Within PBEsol, SrCo2P2 (strontium cobalt phosphide) (I4/mmm) is found to have a net moment of 0.13 μB/atom.

Within PBEsol, a sheet of VSnS4 is found to have a net moment of 0.11 μB/atom.

Na3BiMn2O6 (sodium bismuth manganese oxide) (Fddd) was studied in PBE+U, where its net moment equals 0.00 μB/atom.

Within PBE, zinc manganite (ZnMn2O4) (I41/amd) (+2.4% strain along [001], no Poisson relaxation) (remark: not the ground state) is found to have a net moment of 1.14 μB/atom.

Mn3Co6Ga2Si (manganese cobalt gallium silicide) (P-3m1) was studied in LDA, where its net moment equals 1.09 μB/atom.

Within PBE, intermetallic ScTaFe3Pt3 (P-4m2) is found to have a net moment of 0.71 μB/atom.

CoNi2Pd (P3m1) was studied in LDA, where its net moment equals 0.86 μB/atom.

Within PBE, intermetallic RuCo11 (Pmm2) (biaxially strained by -2% in the (001) plane) is found to have a net moment of 1.42 μB/atom.

Ti2CrN3 (titanium chromium nitride) (C2/m) was studied in vdW-DF-cx, where its net moment equals 0.21 μB/atom.

intermetallic Fe3Co5 (Pmm2) was studied in LDA, where its net moment equals 2.04 μB/atom.

Within r²SCAN+rVV10, WVS2Te2 (P3m1) is found to have a net moment of 0.15 μB/atom.

stannite Cu2MnSnS4 (I-42m) (+1.5% biaxial strain in the (001) plane) was studied in PBEsol, where its net moment equals 0.60 μB/atom. When unstrained Cu2MnSnS4 (I-42m) is measured, the saturation moment per atom is 0.5875 μB (in a saturating field, 1.4 K, vibrating-sample magnetometry).

La2FeAlO6 (lanthanum iron aluminum oxide) (I4/m) (biaxially strained by +3% in the (110) plane) was studied in PBE (remark: doubtful: the cells may be in different spin or electronic states, so their differences needn't come from the stated change), where its net moment equals 0.50 μB/atom.

Within PW91, intermetallic Fe4CoPtNi2 (P4/mmm) is found to have a net moment of 1.84 μB/atom.

Within LDA, TiNbCo4 (F-43m) (remark: doubtful) is found to have a net moment of 0.00 μB/atom.

hexagonal iron(II) selenide was studied in PW91, where its net moment equals 1.17 μB/atom.

Within PBEsol, Fe3SSe2 (Cmcm) (cell parameters taken from Cu3SSe2) is found to have a net moment of 1.42 μB/atom.

Within PBEsol, Zr2CrB2 (P4/mbm) (+3% biaxial strain in the (001) plane) (remark: not the ground state) is found to have a net moment of 0.19 μB/atom.

Within PBE, ordered K0.5Rb0.5MnF3 (Fm-3m) (under biaxial strain of +2.25% in the (001) plane, other dimensions fixed) is found to have a net moment of 0.00 μB/atom.

FeGe2 (Fmmm) (+1.5% shear strain between [100] and [001]) was studied in PBE, where its net moment equals 0.00 μB/atom.

Cr3FeSi4 (chromium iron silicide) (R3) was studied in PBEsol (remark: doubtful), where its net moment equals 0.32 μB/atom.

Within PBEsol, intermetallic TaCoW2 (F-43m) (remark: not the ground state) is found to have a net moment of 0.39 μB/atom.

Within PBEsol, EuSrVO4 (europium strontium vanadium oxide) (I4mm) (-1% uniaxial strain parallel to [100]) is found to have a net moment of 1.11 μB/atom.

intermetallic Y2CoAg (P4/mmm) was studied in r²SCAN, where its net moment equals 0.17 μB/atom.

Na2AgNiF6 (sodium silver nickel fluoride) (P21/c) was studied in r²SCAN, where its net moment equals 0.21 μB/atom.

Y2Ti2O3S3 (P-4m2) (at 2.5 GPa) was studied in LDA, where its net moment equals 0.00 μB/atom.

Within PBE+rVV10L, VWO5 (vanadium tungsten oxide) (Amm2) is found to have a net moment of 0.11 μB/atom.

MnGe2 (I4/mcm) was studied in PBEsol, where its net moment equals 0.48 μB/atom.

praseodymium(III) oxide (Pr2O3) (P-3m1) (+1% uniaxial strain parallel to [0001]) was studied in HSE06, where its net moment equals 0.80 μB/atom.

Within PBE, MnP-type cobalt arsenide (biaxially strained by -3% in the (001) plane) is found to have a net moment of 0.15 μB/atom.

Within r²SCAN, intermetallic Co3Pd2Ni2 (R3m) is found to have a net moment of 1.14 μB/atom.

PtCo3Ge2Si2 (Amm2) was studied in r²SCAN+rVV10, where its net moment equals 0.26 μB/atom.